DFT results

Q: What does revPBE+D3 give for orthorhombic Ba$_{2}$YInSe$_{5}$ in Cmc2$_{1}$, No. 36?
A: The volume is 28.9 Å³ per atom.
Measurements on Ba2YInSe5 (Cmc21) find a volume of 29.37 Å³/atom (153 K, diffraction).

Task: estimate the HSE result for tolbachite (CuCl2) in C2/m (remark: in its own antiferromagnetic order).
Answer: net moment 0.00 μB per atom

Task: estimate the revPBE result for cubic Er$_{3}$Al$_{5}$O$_{12}$ in Ia$\bar{3}$d, No. 230.
Answer: longitudinal speed of sound 6.96 km/s, transverse speed of sound 4.05 km/s and Debye temperature 599 K
In the lab, it shows a Debye temperature of 630 K.

Task: estimate the r²SCAN result for tetragonal Tl$_{4}$CdI$_{6}$ in P4/mnc, No. 128.
Answer: cohesive energy 2.30 eV per atom